Crystal, Symmetry, Case, Method, Result, measured
cubic nickel diarsenide, -, -, DFT-PBE, length of lattice vector a 5.796 angstrom; density 7.113 g cm⁻³; ⟨dNN⟩ 2.406 angstrom; separation of the closest pair of atoms 2.406 angstrom, "a = 5.77 Å, density 7.24 g/cm³ (pyrite, 298 K)"
InGaP2, P3m1, "Cd substituting for In (site 3 of 3), 1 in 9", DFT-PBE, length of lattice vector a 4.048 angstrom; cell length c 19.96 angstrom; mean dopant-site bond length (CN = 4) 2.534 angstrom; relative variation of the volume per atom -0.331 %, -
GeSiN2O, Cm, "B-on-Si substitution (B(Si)), 1 out of 6", DFT-PBE, length of lattice vector a 5.610 angstrom; b lattice parameter 9.064 angstrom; cell length c 5.000 angstrom; mean dopant-site bond length (CN = 4) 1.564 angstrom; relative variation of the volume per atom -2.916 %, -
Ge3Si3N8, P-6, -, DFT-PBEsol, length of lattice vector a 7.864 angstrom; cell length c 3.007 angstrom, -
Ge4SSeTe2, Pm, -, rev-vdW-DF2, length of lattice vector a 4.458 angstrom; b lattice parameter 4.012 angstrom; cell length c 11.39 angstrom; density 5.353 g cm⁻³; ⟨dNN⟩ 2.582 angstrom; conventional unit cell angle β 90.65 °, -
tungstenite (tungsten disulfide), P63/mmc, "Cl-on-S substitution (Cl(S)), biaxial ε∥ = +3% on (0001), doping level 1/16", PBE+D3(BJ), length of lattice vector a 3.248 angstrom; cell length c 12.01 angstrom; mean dopant-site bond length (CN = 3) 2.541 angstrom; relative variation of the volume per atom 0.018 %, -
TiSSe, P3m1, -, PBE+D3(BJ), length of lattice vector a 3.415 angstrom; cell length c 5.739 angstrom; density 4.553 g cm⁻³; ⟨dNN⟩ 2.449 angstrom; average layer-to-layer distance 5.739 angstrom, -
delafossite copper indium oxide, R-3m, -, DFT-PBE, length of lattice vector a 3.360 angstrom; cell length c 17.52 angstrom; density 6.117 g cm⁻³; ⟨dNN⟩ 1.942 angstrom; separation of the closest pair of atoms 1.852 angstrom, "a = 3.29, c = 17.39 Å (3-layer polytype, powder)"
WZrS4, P-6m2, -, PBE+D3(BJ), length of lattice vector a 3.329 angstrom; cell length c 12.05 angstrom, -
zhangpeishanite (BaFCl), -, -, DFT-r2SCAN, length of lattice vector a 4.399 angstrom; cell length c 7.229 angstrom, a = 4.391 Å (PbFCl type)
Mo2SeTe3, P3m1, "Sb-on-Te substitution (Sb(Te)) (site 3 of 3), 1 out of 12", rev-vdW-DF2, length of lattice vector a 3.467 angstrom; cell length c 13.72 angstrom; mean dopant-site bond length (CN = 3) 2.781 angstrom; relative variation of the volume per atom -1.012 %, -
Heusler LaCu2In, -, -, DFT-r2SCAN, length of lattice vector a 6.853 angstrom, a = 6.845 Å (MnCu2Al type)
2H-SiC, P63mc, "As substituting for C, 1 in 18", DFT-r2SCAN, length of lattice vector a 3.123 angstrom; cell length c 5.104 angstrom; mean dopant-site bond length (CN = 4) 2.217 angstrom; relative variation of the volume per atom 4.365 %, -
aluminum tantalate (AlTaO4), I41md, "Si-on-Al substitution (Si(Al)), 1 out of 6", DFT-PBE, length of lattice vector a 6.494 angstrom; cell length c 5.973 angstrom; mean dopant-site bond length (CN = 6) 1.847 angstrom; relative variation of the volume per atom -1.016 %, -
Cs2LiGaF6, P-3m1, -, DFT-PBEsol, length of lattice vector a 6.196 angstrom; cell length c 5.073 angstrom; density 4.495 g cm⁻³; ⟨dNN⟩ 2.161 angstrom; average bond length from F to its 2 closest atoms 1.969 angstrom, "a = 6.249, c = 5.086 Å (2L elpasolite, Cs2LiGaF6 type)"
HfZr2TiO8, P2, "As-on-O substitution (As(O)) (site 4 of 4), As doping level: 12.5%", DFT-PBEsol, length of lattice vector a 6.253 angstrom; b lattice parameter 5.340 angstrom; cell length c 6.235 angstrom; mean dopant-site bond length (CN = 3) 2.566 angstrom; relative variation of the volume per atom 7.286 %, -